Relaxed structures from a DFT study of Fe on Si's site in GeSi (F-43m); ordered model

They can include metastable forms, forms that only their symmetry keeps from distorting, and reference structures, such as a clean host or a free molecule. Many lattices were held, and may come from another functional.

A supercell with the defect (1 Fe, 32 Ge and 31 Si atoms, charge -2, net moment 4 μB), relaxed in r2SCAN:
64
Lattice="0 11.1066 0 -11.1066 0 0 0 0 11.1066" pbc="T T T"
Ge -11.091 0.026 0.025
Ge -5.567 0.003 0.002
Ge -8.346 2.752 0.025
Ge -2.763 2.776 0.002
Ge 0.001 5.536 0.007
Ge -5.546 5.561 0.008
Ge -8.331 8.349 0.007
Ge -2.785 8.324 0.008
Fe -9.718 1.389 1.388
Si -4.165 1.389 1.388
Si -6.943 4.16 1.353
Si -1.388 4.16 1.424
Si -9.718 6.943 1.388
Si -4.165 6.942 1.388
Si -6.942 9.725 1.424
Si -1.388 9.725 1.353
Ge -8.345 0.026 2.752
Ge -2.763 0.003 2.774
Ge -11.091 2.752 2.752
Ge -5.567 2.775 2.774
Ge -8.331 5.536 2.77
Ge -2.785 5.561 2.769
Ge -5.546 8.324 2.769
Ge 0.001 8.349 2.77
Si -6.942 1.354 4.159
Si -1.388 1.425 4.159
Si -9.747 4.152 4.151
Si -4.168 4.162 4.161
Si -6.949 6.942 4.158
Si -1.381 6.943 4.158
Si -9.69 9.734 4.15
Si -4.162 9.723 4.161
Ge 0.001 0.008 5.535
Ge -8.331 2.771 5.535
Ge -5.546 0.009 5.56
Ge -2.785 2.77 5.56
Ge -11.095 5.555 5.554
Ge -5.56 5.552 5.551
Ge -8.342 8.331 5.553
Ge -2.77 8.333 5.551
Si -9.718 1.389 6.942
Si -4.165 1.389 6.941
Si -6.949 4.159 6.941
Si -1.381 4.159 6.942
Si -9.718 6.942 6.941
Si -4.165 6.943 6.941
Si -6.949 9.726 6.942
Si -1.381 9.726 6.941
Ge -8.331 0.008 8.348
Ge -2.784 0.009 8.323
Ge -5.546 2.769 8.323
Ge 0.001 2.771 8.348
Ge -8.342 5.554 8.329
Ge -2.771 5.552 8.332
Ge -11.095 8.331 8.33
Ge -5.56 8.333 8.332
Si -6.943 1.425 9.724
Si -1.388 1.354 9.724
Si -9.69 4.152 9.732
Si -4.162 4.162 9.722
Si -6.949 6.943 9.725
Si -1.381 6.942 9.725
Si -9.746 9.734 9.733
Si -4.168 9.723 9.722

A supercell with the defect (1 Fe, 108 Ge and 107 Si atoms, charge -2, net moment 4 μB), relaxed in r2SCAN:
216
Lattice="0 16.6599 0 -16.6599 0 0 0 0 16.6599" pbc="T T T"
Ge -16.64 0.012 0.017
Ge -11.132 0 0.007
Ge -5.547 0.002 0.001
Ge -13.912 2.761 0.028
Ge -8.337 2.774 0.002
Ge -2.752 2.777 0.006
Ge 0.001 5.537 0.002
Ge -11.099 5.564 0.011
Ge -5.551 5.551 0
Ge -13.885 8.326 0.002
Ge -8.326 8.333 0.001
Ge -2.776 8.329 -0.001
Ge -11.107 11.108 -0.001
Ge -5.559 11.102 0
Ge 0.002 11.11 0
Ge -13.885 13.901 0.002
Ge -8.332 13.886 -0.001
Ge -2.786 13.87 0.009
Si -1.383 15.27 1.349
Fe -15.276 1.379 1.392
Si -9.733 1.387 1.39
Si -4.152 1.389 1.388
Si -12.503 4.165 1.355
Si -6.943 4.162 1.389
Si -1.386 4.169 1.424
Si -15.273 6.931 1.39
Si -9.711 6.949 1.386
Si -4.176 6.952 1.391
Si -12.496 9.717 1.389
Si -6.943 9.717 1.387
Si -1.388 9.719 1.388
Si -15.271 12.503 1.388
Si -9.708 12.483 1.391
Si -4.175 12.485 1.384
Si -12.499 15.267 1.425
Si -6.941 15.274 1.388
Ge -16.633 2.772 2.75
Ge -13.9 0.012 2.756
Ge -8.334 0.002 2.775
Ge -2.748 0.003 2.767
Ge -11.131 2.776 2.771
Ge -5.547 2.776 2.774
Ge -13.885 5.537 2.775
Ge -8.333 5.552 2.777
Ge -2.787 5.569 2.767
Ge -11.106 8.328 2.777
Ge -5.559 8.336 2.776
Ge 0.002 8.328 2.775
Ge -13.883 11.11 2.775
Ge -8.322 11.102 2.776
Ge -2.775 11.11 2.776
Ge -16.654 13.904 2.771
Ge -11.094 13.869 2.767
Ge -5.549 13.887 2.776
Si -1.37 1.421 4.146
Si -12.507 1.359 4.155
Si -6.941 1.388 4.163
Si -15.307 4.169 4.163
Si -9.729 4.155 4.156
Si -4.159 4.166 4.165
Si -12.503 6.934 4.158
Si -6.942 6.939 4.165
Si -1.391 6.942 4.167
Si -15.271 9.719 4.165
Si -9.718 9.717 4.165
Si -4.164 9.72 4.164
Si -12.493 12.496 4.167
Si -6.94 12.498 4.164
Si -1.378 12.505 4.155
Si -15.232 15.27 4.159
Si -9.723 15.27 4.165
Si -4.152 15.283 4.153
Ge -16.65 0.003 5.525
Ge -5.548 0.001 5.549
Ge -13.889 2.777 5.529
Ge -11.11 5.55 5.55
Ge -2.77 13.89 5.547
Ge -11.102 0.011 5.556
Ge -8.332 2.777 5.551
Ge -2.775 2.765 5.552
Ge -16.65 5.569 5.563
Ge -5.551 5.551 5.551
Ge -13.882 8.329 5.553
Ge -8.33 8.328 5.553
Ge -2.776 8.332 5.553
Ge -11.106 11.106 5.553
Ge -5.551 11.11 5.552
Ge 0 11.11 5.552
Ge -13.892 13.87 5.563
Ge -8.33 13.886 5.551
Si -15.271 1.389 6.928
Si -9.713 1.386 6.948
Si -4.168 1.393 6.944
Si -12.504 4.156 6.932
Si -6.942 4.164 6.941
Si -1.388 4.166 6.935
Si -9.721 6.938 6.94
Si -4.164 6.94 6.941
Si -12.495 9.718 6.943
Si -6.941 9.719 6.941
Si -1.388 9.72 6.941
Si -9.719 12.496 6.941
Si -4.16 12.5 6.937
Si -12.495 15.27 6.936
Si -6.939 15.273 6.939
Si -1.376 15.283 6.928
Si -15.274 6.952 6.953
Si -15.267 12.485 6.951
Ge -13.884 0.002 8.324
Ge -8.326 0.001 8.333
Ge -2.773 0.001 8.324
Ge -16.658 2.776 8.324
Ge -11.109 2.777 8.328
Ge -5.555 2.775 8.332
Ge -13.883 5.551 8.328
Ge -8.331 5.552 8.329
Ge -2.775 5.551 8.328
Ge -11.107 8.328 8.33
Ge -5.553 8.33 8.329
Ge 0 8.336 8.335
Ge -13.883 11.102 8.336
Ge -8.33 11.107 8.329
Ge -2.776 11.11 8.328
Ge -11.108 13.886 8.328
Ge -5.551 13.885 8.328
Ge 0.001 13.887 8.325
Si -12.498 1.388 9.72
Si -6.942 1.39 9.719
Si -1.386 1.389 9.718
Si -15.272 4.162 9.719
Si -9.721 4.163 9.719
Si -4.164 4.164 9.719
Si -12.496 6.938 9.719
Si -6.942 6.94 9.719
Si -1.388 6.939 9.719
Si -15.27 9.717 9.719
Si -9.72 9.718 9.719
Si -4.164 9.719 9.718
Si -12.495 12.497 9.719
Si -6.941 12.496 9.718
Si -1.387 12.498 9.716
Si -15.272 15.274 9.718
Si -9.72 15.272 9.72
Si -4.163 15.273 9.716
Ge -16.658 0.002 11.111
Ge -11.109 0 11.11
Ge -5.556 0.001 11.102
Ge -13.886 2.774 11.113
Ge -8.328 2.774 11.105
Ge -2.774 2.777 11.109
Ge -11.109 5.549 11.11
Ge -5.553 5.552 11.108
Ge 0 5.552 11.109
Ge -13.884 8.333 11.102
Ge -8.331 8.329 11.108
Ge -2.776 8.328 11.107
Ge -11.107 11.108 11.108
Ge -5.553 11.107 11.107
Ge 0 11.102 11.099
Ge -13.883 13.886 11.109
Ge -8.331 13.884 11.107
Ge -2.775 13.886 11.106
Si -15.273 1.387 12.51
Si -9.716 1.392 12.492
Si -4.171 1.386 12.49
Si -12.497 4.164 12.504
Si -6.943 4.163 12.497
Si -1.38 4.155 12.506
Si -15.269 6.949 12.487
Si -9.721 6.939 12.497
Si -4.163 6.938 12.498
Si -12.496 9.717 12.496
Si -6.942 9.718 12.496
Si -1.389 9.717 12.495
Si -15.274 12.483 12.485
Si -9.722 12.498 12.498
Si -4.164 12.496 12.495
Si -12.505 15.28 12.507
Si -6.943 15.272 12.497
Si -1.388 15.27 12.5
Ge -13.891 0 13.909
Ge -8.333 0 13.885
Ge -2.779 0.011 13.879
Ge -16.654 2.776 13.908
Ge -11.108 2.763 13.885
Ge -5.551 2.777 13.886
Ge -8.333 5.549 13.886
Ge -13.895 5.564 13.876
Ge -2.773 5.55 13.887
Ge -11.108 8.329 13.885
Ge -5.553 8.328 13.884
Ge -0.001 8.328 13.883
Ge -13.882 11.108 13.884
Ge -8.331 11.108 13.884
Ge -2.776 11.106 13.883
Ge -16.651 13.869 13.871
Ge -11.11 13.887 13.887
Ge -5.552 13.886 13.884
Si -12.513 1.416 15.289
Si -6.943 1.388 15.274
Si -1.378 1.359 15.284
Si -15.238 4.165 15.28
Si -9.727 4.164 15.274
Si -4.155 4.156 15.281
Si -12.495 6.938 15.272
Si -6.943 6.938 15.273
Si -1.382 6.934 15.279
Si -15.272 9.717 15.273
Si -9.719 9.717 15.272
Si -4.166 9.718 15.272
Si -12.503 12.502 15.279
Si -6.943 12.497 15.272
Si -1.391 12.496 15.269
Si -15.308 15.266 15.276
Si -9.73 15.28 15.282
Si -4.159 15.27 15.272

A supercell with the defect (1 Fe, 32 Ge and 31 Si atoms, charge -2, net moment 4 μB), relaxed in HSE06 with r2SCAN's correction to the forces for the k-mesh:
64
Lattice="0 11.0927 0 -11.0927 0 0 0 0 11.0927" pbc="T T T"
Ge -8.31 2.779 0.011
Ge -2.758 2.778 0.008
Ge -0.003 5.532 0.008
Ge -5.531 5.561 0.002
Ge -8.315 8.338 0.011
Ge -2.796 8.297 0.001
Ge -5.56 11.09 0.007
Ge -0.024 11.076 0.016
Si -6.921 4.169 1.347
Si -1.412 9.683 1.348
Fe -9.714 1.373 1.371
Si -4.16 1.386 1.387
Si -1.399 4.172 1.434
Si -9.707 6.932 1.387
Si -4.164 6.929 1.39
Si -6.92 9.698 1.436
Ge -8.311 0.012 2.76
Ge -11.081 2.782 2.751
Ge -5.557 2.777 2.767
Ge -8.315 5.534 2.765
Ge -2.788 5.564 2.768
Ge -5.528 8.306 2.768
Ge -0.002 8.334 2.764
Ge -2.76 11.09 2.766
Si -1.379 1.419 4.14
Si -9.733 4.156 4.148
Si -9.678 9.715 4.142
Si -6.932 1.358 4.152
Si -4.161 4.156 4.159
Si -6.938 6.932 4.157
Si -1.382 6.935 4.158
Si -4.157 9.71 4.16
Ge -11.087 0.008 5.521
Ge -8.323 2.769 5.525
Ge -2.773 2.76 5.545
Ge -11.081 5.549 5.548
Ge -5.552 5.542 5.546
Ge -8.333 8.319 5.545
Ge -2.764 8.328 5.549
Ge -5.541 0.011 5.551
Si -9.707 1.386 6.934
Si -4.158 1.385 6.931
Si -1.376 4.146 6.933
Si -6.943 4.15 6.936
Si -9.708 6.933 6.932
Si -4.161 6.932 6.934
Si -6.947 9.716 6.934
Si -1.376 9.717 6.936
Ge -8.326 0.009 8.344
Ge -2.78 0.011 8.316
Ge -11.086 2.765 8.343
Ge -5.536 2.763 8.313
Ge -2.765 5.54 8.316
Ge -8.331 5.552 8.317
Ge -11.08 8.317 8.318
Ge -5.555 8.326 8.317
Si -6.931 1.419 9.717
Si -1.389 1.355 9.72
Si -9.678 4.155 9.722
Si -4.156 4.155 9.71
Si -6.94 6.936 9.712
Si -1.383 6.928 9.71
Si -9.737 9.711 9.724
Si -4.167 9.709 9.709

A supercell with the defect (1 Fe, 32 Ge and 31 Si atoms, charge -2, net moment 4 μB), relaxed in PBEsol with r2SCAN's correction to the forces for the k-mesh:
64
Lattice="0 11.1205 0 -11.1205 0 0 0 0 11.1205" pbc="T T T"
Ge -0.012 0.023 0.04
Ge -2.766 2.79 0.012
Ge -0.008 5.545 0.012
Ge -5.556 5.567 0.001
Ge -8.336 8.365 0.017
Ge -5.578 11.116 0.012
Ge -8.38 2.736 0.059
Si -1.414 9.712 1.348
Fe -9.733 1.341 1.35
Si -4.17 1.389 1.391
Si -6.953 4.168 1.353
Si -1.382 4.163 1.446
Si -4.177 6.939 1.389
Si -9.732 6.951 1.391
Si -6.953 9.739 1.452
Ge -8.37 0.072 2.748
Ge -11.041 2.724 2.706
Ge -5.566 2.79 2.773
Ge -8.335 5.55 2.773
Ge -2.784 5.576 2.774
Ge -5.543 8.329 2.774
Ge -0.001 8.362 2.767
Ge -2.766 11.117 2.772
Si -1.364 1.42 4.133
Si -9.752 4.151 4.143
Si -9.702 9.753 4.142
Si -6.95 1.376 4.162
Si -4.167 4.171 4.168
Si -6.953 6.951 4.168
Si -1.384 6.96 4.166
Si -4.165 9.732 4.169
Ge -11.116 0.007 5.536
Ge -8.342 2.78 5.545
Ge -2.769 2.768 5.547
Ge -11.108 5.559 5.547
Ge -5.557 0.007 5.559
Ge -5.566 5.555 5.562
Ge -8.352 8.345 5.552
Ge -2.77 8.349 5.566
Si -4.167 1.394 6.944
Si -1.376 4.159 6.945
Si -9.728 6.946 6.948
Si -9.731 1.39 6.951
Si -6.959 4.164 6.961
Si -4.171 6.951 6.952
Si -6.967 9.743 6.952
Si -1.377 9.741 6.956
Ge -2.786 0.009 8.339
Ge -5.555 2.767 8.342
Ge -2.772 5.552 8.335
Ge -11.105 8.339 8.343
Ge -5.571 8.347 8.338
Ge -8.348 0.01 8.368
Ge -11.113 2.776 8.362
Ge -8.354 5.56 8.351
Si -1.394 1.373 9.745
Si -4.168 4.166 9.735
Si -1.386 6.944 9.733
Si -6.961 6.959 9.74
Si -4.182 9.735 9.735
Si -6.96 1.418 9.756
Si -9.708 4.155 9.764
Si -9.761 9.747 9.761
Ge -2.805 8.317 11.116
